Crystal & Symmetry & System & Theory & Remark & Result & measured \\
\hline
AlGa$_2$As$_2$Sb & P3m1 & neutral point defect Sb$_{i}$, cell size N$_{atoms}$ = 24 & DFT-PBE & - & theoretical E$_{LUMO}$ − E$_{HOMO}$ 0.000 eV & - \\
GaIn$_3$PAs$_3$ & R3m & neutral point defect V$_{P}$, 32-site supercell, all Δμ = 0 relative to the elemental phases & DFT-PBEsol & - & formation energy E$_f$ 2.22 eV & - \\
L12 TaCo3 & Pm-3m & Nb substituting for Ta, 1 in 8 & DFT-PBEsol & - & density of states within about 0.4 eV of the Fermi energy 1.064 states/eV per atom & - \\
TaTi$_2$HfSi$_8$ & Pm & - & DFT-PBEsol & - & density of states within about 0.4 eV of the Fermi energy 0.354 states/eV per atom & - \\
Mo & - & (001) facet, 7.8 Å thick film & PET-OMat-S (machine-learned potential) & - & γ$_{surf}$ 3.23 J m⁻² & Mo (Im-3m): mean surface energy 1.96 J/m² (solid-vapor, at the melting point) \\
TiHfCSi & Pmc2$_1$ & point defect B$_{C}$, 1 in every 8 substituted & DFT-PBE & - & cell parameter a 3.333 Å; cell length b 4.827 Å; c-axis lattice parameter 6.623 Å; average of the 2 shortest interatomic distances from the doping site 2.086 Å; relative variation of the volume per atom 0.530 % & - \\
TaNbCN & P3m1 & - & DFT-PBE & doubtful: it includes the strain energy of another functional's geometry & ΔE$_{mix}$ vs. P$\bar{6}$m2 TaNbN$_2$ and P$\bar{6}$m2 TaNbC$_2$ -34.72 meV per atom & - \\
AuAgF$_4$ & Fmmm & - & r2SCAN+D3(BJ) & - & theoretical width of the largest electronic gap close to E$_F$ 1.029 eV; theoretical E$_{LUMO}$ − E$_{HOMO}$ 1.029 eV & - \\
Ca2NI & R-3m & (11-20) surface, 5.6 Å film & HSE06@PBE & - & theoretical band gap E$_g$ 1.53 eV & - \\
cubic HgTe & F$\bar{4}$3m & (110) facet, 11.8 Å thick film & optB88-vdW & doubtful: it includes the strain energy of another functional's geometry & γ$_{surf}$ 0.29 J m⁻² & - \\
SnPbSTe & R3m & (11$\bar{2}$0) facet, 4.3 Å thick film & r2SCAN+rVV10 & - & ionization potential (IP) 4.84 eV & - \\
zinc blende ZnS & F$\bar{4}$3m & - & DFT (LDA) & - & volume 18.7 Å3/atom & volume 19.09 Å³/atom (diffraction) \\
MgCaF$_4$ & P4/mmm & - & DFT-PBE & - & maximum zone-centre vibrational frequency of the computational cell 438.3 cm^-1 & - \\
SnGe$_2$SiO$_8$ & Cmm2 & neutral point defect Sn$_{Ge}$ (site 1 of 2), cell size N$_{atoms}$ = 24 & DFT-HSE06 & - & theoretical width of the largest electronic gap close to E$_F$ 3.543 eV; theoretical E$_{LUMO}$ − E$_{HOMO}$ 3.543 eV & - \\
In$_4$Sb$_3$As & P$\bar{4}$3m & neutral point defect As$_{In}$, cell size N$_{atoms}$ = 32 & DFT-HSE06 & - & largest on-site spin moment 0.000 μ_B & - \\
ZrSiC$_2$ & P6$_3$mc & (11$\bar{2}$0) facet, 6.6 Å thick film & DFT-PBE & - & electron affinity 2.56 eV & - \\
Al$_5$P$_2$As$_2$Sb & Imm2 & neutral point defect Sb$_{i}$, cell size N$_{atoms}$ = 30 & DFT-PBEsol & doubtful & net spin magnetization integrated over the cell 0.189 μ_B; largest on-site spin moment 0.015 μ_B & - \\
Zr$_4$HfN$_5$ & I4/m & neutral point defect V$_{Zr}$, cell size N$_{atoms}$ = 30 & DFT-r2SCAN & - & mean outward relaxation of the nearest neighbours around the defect 0.093 Å; maximum displacement of a host atom from its unrelaxed position 0.140 Å & - \\
CoCd$_3$S$_4$ & Amm2 & - & DFT-PBE & - & cell parameter a 4.064 Å; cell length b 8.167 Å; c-axis lattice parameter 11.56 Å & - \\
SnFe$_2$Si & P$\bar{6}$m2 & - & PET-OMat-S (machine-learned potential) & - & bulk modulus K 131 GPa & - \\
NbZrHfN$_3$ & I4mm & - & PET-OMat-S (machine-learned potential) & - & lowest zone-center optical phonon frequency (negative if imaginary) 116.4 cm^-1 & - \\
V$_2$C & P$\bar{3}$m1 & (10$\bar{1}$0) facet, 12.4 Å thick film & DFT (LDA) & - & vacuum work function 3.55 eV & - \\
rhombohedral Sb & R$\bar{3}$m & - & DFT (LDA) & doubtful & density of states within about 0.2 eV of the Fermi energy 0.065 states/eV per atom & - \\
AlGaNP & P3m1 & - & PET-OMat-S (machine-learned potential) & - & volume 15.4 Å3/atom & - \\